Formula & Space group & observed & Functional & Result \\
\hline
NiOs2O6 & P-31c & - & HSE & band gap by HSE06 1.29 eV \\
NaFeAs (sodium iron arsenide) & P-62m, hexagonal & - & r²SCAN & net moment 0.00 μB per atom \\
ZrMo2O8 & C2/c & volume 13.00 Å³/atom (diffraction) & r2SCANh & volume 13.0 Å³ per atom \\
RhPd2H5 (rhodium palladium hydride) & P3m1, trigonal & - & r²SCAN & density 8.73 g/cm³; energy above competing phases 23 meV/atom; cohesive energy 3.21 eV/atom; states at Fermi level 0.19 per eV per atom \\
Fe3Br6Cl2 & P1 & - & r²SCAN & density 3.83 g/cm³; cohesive energy 3.02 eV/atom \\
Pt2HfSi & P63/mmc & - & r²SCAN & energy of formation -1.03 eV per atom \\
MoSbCl8 & P2, monoclinic & - & r2SCAN+U+rVV10 & net moment 0.00 μB per atom \\
K4PdS3 & Immm & - & optB86b-vdW & calculated least direct gap 1.09 eV \\